Simulation summary

tetragonal ordered InSb$_{0.5}$As$_{0.25}$P$_{0.25}$ (P$\bar{4}$2m) by PET-OMat-S (machine-learned potential) → volume 32.1 Å3/atom
Ga5P3As2 (I-4m2) by MACE-MPA-0+D3(BJ) (machine-learned potential) → volume 21.3 Å3/atom
tetragonal TiTaVC$_{3}$ (I4mm) by r²SCAN → volume 10.2 Å3/atom
Ti$_{2}$AlC MAX phase by PBE → volume 14.0 Å3/atom
TiSiS4 (P-4m2) by PET-MAD-S 1.6+D3(BJ) (machine-learned potential) → volume 22.3 Å3/atom
rhombohedral moly disulfide by PET-MAD-S 1.6+D3(BJ) (machine-learned potential) → volume 17.8 Å3/atom [expt.: volume = 17.61 Å³/atom (diffraction)]
La2MnFeSi2 (P-4m2) by PET-OMat-S (machine-learned potential) → volume 20.6 Å3/atom
monoclinic YGaSc$_{2}$Al$_{2}$N$_{6}$ (C2) by MACE-MPA-0 (machine-learned potential) → volume 10.8 Å3/atom
NiCu4 (C2/m) by EAM (force field) → volume 11.7 Å3/atom
palladosilicide (dipalladium silicide) by PBEsol → volume 13.9 Å3/atom [expt.: volume = 13.94 Å³/atom (diffraction)]
Pt4Tl2Bi3I3 (Cm) by PET-MAD-S 1.6+D3(BJ) (machine-learned potential) → volume 28.4 Å3/atom
tetragonal TaPO$_{5}$ (P4/nmm) by MACE-MPA-0 (machine-learned potential) → volume 12.2 Å3/atom [expt.: TaPO5 (P21/c): volume = 14.08 Å³/atom (diffraction)]
tetragonal rutile vanadium(IV) oxide by PBE → volume 10.0 Å3/atom [expt.: volume = 9.77 Å³/atom (diffraction)]
trigonal ordered Sc$_{0.5}$In$_{0.5}$N (P3m1) by PBE → volume 15.2 Å3/atom
orthorhombic GaBNSb (Pmn2$_{1}$) by PBEsol → volume 14.7 Å3/atom
cubic RbSbO$_{3}$ (Pm$\bar{3}$m) by PBEsol → volume 13.2 Å3/atom
rhombohedral RhCo (R$\bar{3}$m) by PBEsol → volume 12.2 Å3/atom
roquesite (copper indium disulfide) by CHGNet 0.3.0 (machine-learned potential) → volume 21.7 Å3/atom [expt.: volume = 21.04 Å³/atom (diffraction)]
trigonal Si$_{6}$SnGe$_{5}$ (P31m) by PBEsol → volume 22.1 Å3/atom
HfZr2Si3O12 (P2) by SevenNet-0 (machine-learned potential) → volume 16.5 Å3/atom
ThCr2Si2-type BaPd$_{2}$As$_{2}$ by PET-OMAD-S (machine-learned potential) → volume 20.6 Å3/atom
orthorhombic ordered Al$_{0.75}$In$_{0.25}$P$_{0.5}$As$_{0.25}$Sb$_{0.25}$ (Pmm2) by PBEsol → volume 24.2 Å3/atom
rock-salt nickelous oxide by SevenNet-0 (machine-learned potential) → volume 9.4 Å3/atom [expt.: volume = 9.08 Å³/atom (diffraction)]
normal spinel magnesium orthostannate (Fd$\bar{3}$m) by PBE+D3 → volume 11.5 Å3/atom